{"compound": "AgHF2", "space_group": "R-3m", "method": "DFT-PBEsol", "polycrystalline shear modulus in the Voigt-Reuss-Hill approximation [GPa]": 2.97, "Hill-averaged Young's modulus [GPa]": 8.73, "elastic constant C11 [GPa]": 46.71, "elastic constant C12 [GPa]": 41.51, "elastic constant C13 [GPa]": 49.53}
{"compound": "Y2SbP", "space_group": "P4/mmm", "method": "PET-OMAD-S (machine-learned potential)", "polycrystalline shear modulus in the Voigt-Reuss-Hill approximation [GPa]": 43.60, "Hill-averaged Young's modulus [GPa]": 109.5, "maximum zone-centre phonon frequency ω_max of the modelled cell [cm⁻¹]": 216.3, "excess enthalpy over a mechanical mixture of Fm-3m YSb and Fm-3m YP [meV per atom]": 108.7, "ν (Hill average)": 0.255, "longitudinal sound speed in the polycrystalline material [km s⁻¹]": 4.964}
{"compound": "VRuSi", "space_group": "F-43m", "method": "MACE-MPA-0 (machine-learned potential)", "polycrystalline shear modulus in the Voigt-Reuss-Hill approximation [GPa]": 56.82, "Hill-averaged Young's modulus [GPa]": 154.6, "elastic constant C11 [GPa]": 255.6, "elastic constant C12 [GPa]": 148.6, "elastic constant C44 [GPa]": 59.15, "ν (Hill average)": 0.360}
{"compound": "BaCO3", "space_group": "R3m", "system": "+3% uniaxial strain along [0001]", "method": "DFT-PBEsol", "polycrystalline shear modulus in the Voigt-Reuss-Hill approximation [GPa]": 23.89, "Hill-averaged Young's modulus [GPa]": 61.59, "elastic constant C11 [GPa]": 119.9, "elastic constant C12 [GPa]": 43.47, "elastic constant C13 [GPa]": 34.32}
{"compound": "trigonal Mg3Bi2", "experimental value": "shear modulus 13.4 GPa (resonant ultrasound spectroscopy), Young's modulus 36 GPa (by resonant ultrasound spectroscopy)", "method": "PET-OMAD-S (machine-learned potential)", "polycrystalline shear modulus in the Voigt-Reuss-Hill approximation [GPa]": 16.24, "Hill-averaged Young's modulus [GPa]": 42.76, "elastic constant C11 [GPa]": 63.47, "elastic constant C12 [GPa]": 33.36, "elastic constant C13 [GPa]": 23.50, "elastic constant C33 [GPa]": 62.36}
{"compound": "ZrSiO4", "space_group": "I41/amd", "experimental value": "shear modulus 109 GPa (zircon, single crystal, 298 K, isotropic average, nonmetamict), Young's modulus 230 GPa (zircon, 298 K), C11 424.3 GPa (zircon, single crystal, 298 K, nonmetamict), C12 70.3 GPa (zircon, single crystal, nonmetamict), C13 149.5 GPa (zircon, single crystal)", "method": "DFT (LDA)", "polycrystalline shear modulus in the Voigt-Reuss-Hill approximation [GPa]": 106.7, "Hill-averaged Young's modulus [GPa]": 278.1, "elastic constant C11 [GPa]": 438.0, "elastic constant C12 [GPa]": 74.45, "elastic constant C13 [GPa]": 157.2}
{"compound": "YAlN2", "space_group": "P3m1", "method": "PET-OMAD-S (machine-learned potential)", "polycrystalline shear modulus in the Voigt-Reuss-Hill approximation [GPa]": 25.92, "Hill-averaged Young's modulus [GPa]": 72.77, "elastic constant C11 [GPa]": 175.9, "elastic constant C12 [GPa]": 85.06, "elastic constant C13 [GPa]": 105.5, "elastic constant C33 [GPa]": 197.1}
{"compound": "TiMo3Al2C2", "space_group": "P3m1", "method": "SevenNet-l3i5 (machine-learned potential)", "polycrystalline shear modulus in the Voigt-Reuss-Hill approximation [GPa]": 64.12, "Hill-averaged Young's modulus [GPa]": 169.7, "elastic constant C11 [GPa]": 238.2, "elastic constant C12 [GPa]": 108.5, "elastic constant C13 [GPa]": 123.5, "elastic constant C33 [GPa]": 251.0}